DFT results

Compound	Symmetry	System	observed	Method	Calculated band gap [eV]
SrPd2Sb2	P4/nmm	-	band gap = 0 eV (CaBe2Ge2 type, a metal, no gap)	PBEsol	0.00
MgGeO2	P3m1	-	-	HSE06@PBE	1.72
RuIr2NbO8	Cmm2	-	-	LAK	0.00
CdZnTe2	P-4m2	under biaxial strain of -1.2% in the (110) plane	-	PBEsol	0.83
La2PdPtSi4	Amm2	-	-	PBEsol	0.00
LaTaO4	P-4m2	-	-	PBEsol	1.95
Co3N4	Fd-3m	-	-	r2SCAN	0.00
LiZnF3	Cmcm	at 8 GPa	-	revPBE	4.72
MgZnF4	Cmmm	(001) in-plane biaxial strain of -2.25%, no out-of-plane cell relaxation	-	HSE06@PBE	7.80
HfSnGe2O8	Cmmm	-	-	PBE	1.84
Ti2SeS	Pmm2	under biaxial strain of +2.4% in the (010) plane	-	PBE	0.00
InGa7Se8	P3m1	+1.2% shear strain between [1-100] and [0001]	-	HSE06@PBE	1.52
GaAl4PAs4	R3m	(0001) in-plane biaxial strain of +2%, no out-of-plane cell relaxation	-	r2SCAN	1.60
In2SeS	Pm	-2% uniaxial strain along [100]	-	HSE06@PBE	1.30
HfSiC2	R3m	under biaxial strain of +2.25% in the (0001) plane	-	GW (G₀W₀@PBE)	1.74
Zn5Se3Te2	Imm2	-	-	HSE06@PBE	1.63
InSbSe3	R3m	-	InSbSe3 (α, orthorhombic): band gap = 1.1 eV	PBE+D3(BJ)	0.36
L10 FePt	-	-	-	RPBE	0.00
wurtzite CdS	P63mc	-	band gap = 2.42 eV	PBE0	2.87
Y2Mn2AlSb	Amm2	-	-	PBE	0.00
hexagonal WC	-	-	band gap = 0 eV (a metal, no gap)	rSCAN	0.00
Ga3BAs4	P-43m	-	-	PBE0	1.87
orthorhombic Ba2LaCu3O7	-	-	-	PBE+D3(BJ)	0.00
trigonal Y2O2S	-	-	band gap = 4.6 eV	GW (G₀W₀@PBE)	4.77
Ni4GeSi3	P21	(001) in-plane biaxial strain of -4.5%, no out-of-plane cell relaxation	-	PBE	0.00
InGa3Al2N6	Pm	uniaxial ε_[010] = +2%, ε⊥ = 0	-	PBEsol	1.44
SrAl2TiO6	R32	-	-	HSE06	3.04
stishovite (SiO2)	P42/mnm	-	optical gap = 8.75 eV (single crystal, 290 K, optical absorption threshold)	HSE06@PBE	7.16
W2ZrTiN4	Pmm2	-	-	LDA	0.00
NiAsTe	Immm	-	-	PBEsol	0.00
SbNbO4	Cmmm	at 12 GPa	SbNbO4 (Pna21) at ambient pressure: band gap = 3.1 eV (powder)	HSEsol	0.29
TaNbO5	Cm	-	-	PBE	2.19